First-principles data

When TiNbO4 (I41/a) is calculated with PBEsol, the N(E) within ~0.4 eV of E_F is 0.655 states/eV per atom.
When LaTaO4 (lanthanum tantalate) (P-4m2) is calculated with optB88-vdW, the mean atomic volume is 12.7 A^3/atom. In the lab, LaTaO4 (Cmc21) shows a volume of 13.72 Å³/atom (diffraction).
When GaInBN3 (P3m1) is calculated with PBE, the directional harmonic mean hole mass ⟨1/m_h*⟩⁻¹ is 0.404 m0.
When InGaAl2Sb4 (Cm) is calculated with PBEsol, the mean atomic volume is 30.2 A^3/atom.
We ran PBE on NiCu5 (C2/m) (-1.5% (001) biaxial strain) and found that its N(E) within ~0.2 eV of E_F is 0.406 states/eV per atom.
We ran r2SCAN on CoZnCr4O8 (F-43m) and found that its calculated electronic band gap is 1.77 eV.
When Mn3Co3S8 (R-3m) (-1.2% (0001) biaxial strain) is calculated with BLYP, the magnetization M is 0.42 μ_B/atom.
We ran SevenNet-0 (machine-learned potential) on monoclinic dicopper tin trisulfide (+2.4% (001) biaxial strain) and found that its strain energy is 6.600 meV atom⁻¹ and its mean in-plane stress σ_∥ (positive = tensile) is 2.114 GPa.